Computed values

Experiment gives unstrained CeCu9Mg2 (P63/mmc) a band gap of 0 eV (a metal, no gap). CeCu9Mg2 [P63/mmc, #194] ((11-20) in-plane biaxial strain of -1%) was studied in DFT (LDA), where its calculated band-gap energy equals 0.00 eV.
Within DFT-PBE, Ag3Co2Cu [P2/m, #10] (under 3 GPa pressure) is found to have a DOS within ~0.2 eV of EF of 0.880 states/eV per atom, a spin polarization near the Fermi level of -66.17 % and a maximum spin magnetic moment on a single atom of 1.720 Bohr magnetons.
SrMg2Bi2 [P-3m1] was studied in HSE06@PBE, where its calculated minimum direct energy gap equals 1.034 eV.
NbO10Ta2V [Pm, #6] was studied in PET-OMat-S (machine-learned potential) (remark: without LO-TO splitting), where its highest Γ-point phonon frequency equals 972 cm-1.
GaMn2Pt [Pmmm, #47] (-1% uniaxial strain parallel to [010]) was studied in DFT-PBEsol, where its net magnetic moment μ equals 0.00 Bohr magnetons per atom.
Within SCAN, AuPb2SbTe5 [P3m1, #156] is found to have a DOS within ~0.2 eV of EF of 0.645 states/eV per atom.
wurtzite InSb ((0001) in-plane biaxial strain of -0.8%) was studied in DFT-PBE, where its strain energy per atom equals 1.186 meV atom⁻¹ and its average in-plane stress (tensile positive) equals -0.671 GPa.
Within PET-OMat-S (machine-learned potential), AlAsGaSb [Pmm2, #25] is found to have a bulk modulus K of 53 GPa.
CoCuH4O4 [P-1, #2] (+1.6% uniaxial strain parallel to [100]) was studied in hybrid DFT (HSE06), where its net magnetic moment μ equals 0.40 Bohr magnetons per atom.
Within LDA (VWN), 1T-FeI2 (+2% uniaxial strain parallel to [11-20]) is found to have a calculated band-gap energy of 0.00 eV.
MgS4Sn3 [R-3m, #166] was studied in DFT-PBE, where its cell volume per atom equals 23.4 Å3/atom.
WNb2SnS8 [C2/m] was studied in DFT-PBE, where its mean Nb-site bond distance (CN = 6) equals 2.477 Å.
ordered Hf0.75Zr0.25O2 [Amm2, #38] ((010) in-plane biaxial strain of +0.75%) was studied in DFT-PBEsol, where its calculated minimum direct energy gap equals 4.420 eV.
Experiment gives NiSi (Pnma) a = 5.182, b = 3.334, c = 5.619 Å (powder X-ray diffraction, on the paper's own axes). Experiment gives unstrained NiSi (Pnma) a density of 5.99 g/cm³. MnP-type NiSi [Pnma, #62] ((010) in-plane biaxial strain of -2%) was studied in DFT-PBEsol, where its unit cell dimension a equals 4.980 Å, its unit-cell edge length b equals 3.456 Å, its unit-cell edge length c equals 5.396 Å, its density ρ equals 6.206 g/cm³, its average distance from each atom to its closest neighbor equals 2.257 Å and its shortest Ni–neighbor distance in the first coordination shell equals 2.257 Å.
Within MACE-MPA-0+D3(BJ) (machine-learned potential), AlGaN3Sc [P3m1, #156] is found to have a lowest q = 0 optical phonon frequency ν_opt (minus sign if imaginary) of 123.7 cm-1.
Within PET-OMAD-S (machine-learned potential), L11 CuPt [R-3m, #166] (under 9 GPa pressure) is found to have a cell volume per atom of 12.9 Å3/atom.
C4Hf3Nb3 [P3m1, #156] was studied in rev-vdW-DF2, where its DOS within ~0.2 eV of EF equals 0.614 states/eV per atom.
B4C4CaTi [P4/m, #83] ((001) in-plane biaxial strain of -2%) was studied in DFT-PBEsol, where its cell volume per atom equals 8.7 Å3/atom.
Within DFT-PBEsol, GeNbO4 [R-3m, #166] (remark: doubtful: it includes the strain energy of another functional's geometry) is found to have a ΔEf of -1.89 eV/atom.
Within DFT-PBEsol, CdCr2Te4 [Fd-3m, #227] is found to have a density ρ of 6.378 g/cm³, an average distance from each atom to its closest neighbor of 2.721 Å, a unit cell dimension a of 11.48 Å and a mean Te-site bond distance (CN = 4) of 2.729 Å.
Within DFT-PBE, Ba2ZrTiO6 [P4/mmm] (remark: without LO-TO splitting) is found to have a highest Γ-point phonon frequency of 712 cm-1.
Within HSE06@PBE, Cd3S5SeZn3 [P3m1, #156] (+2% uniaxial strain parallel to [11-20]) is found to have a calculated minimum direct energy gap of 2.160 eV.
Within MACE-MPA-0 (machine-learned potential), Al4CoPtRh2 [Cmmm, #65] is found to have a ΔEf of -0.93 eV/atom.
Within DFT (r2SCAN), Ni6BPb2 [P-62m] is found to have a cell volume per atom of 13.2 Å3/atom.
Within MACE-MPA-0 (machine-learned potential), B20 RuGe [P213] is found to have a ΔEf of -0.29 eV/atom.
Na2NbO6Ta [R3, #146] was studied in r2SCAN+rVV10 (remark: doubtful: it includes the strain energy of another functional's geometry), where its ΔEf equals -2.89 eV/atom.
Within rigid-ion Morse (force field), O6SnSr2Zr [P4/mmm, #123] is found to have a cell volume per atom of 14.0 Å3/atom.
AuSbSSe [R3m] (at 3 GPa) was studied in DFT (LDA), where its calculated minimum direct energy gap equals 1.313 eV.
Within PET-MAD-S 1.6 (machine-learned potential), ZrSiC2 [Cm] is found to have a bulk modulus K of 179 GPa.
GeInScTe4 [I-4m2, #119] was studied in DFT-PBE, where its ΔEf equals -0.45 eV/atom.
AsGa4N3 [Cm, #8] was studied in PET-MAD-S 1.6 (machine-learned potential), where its cell volume per atom equals 13.8 Å3/atom.
BaSrHfTiO6 [Pmmm] (-0.75% uniaxial strain along [001]) was studied in DFT-PBEsol (remark: doubtful: the result may have an error that comes from the set-up or the analysis), where its effective mass of electrons equals 0.66 m0.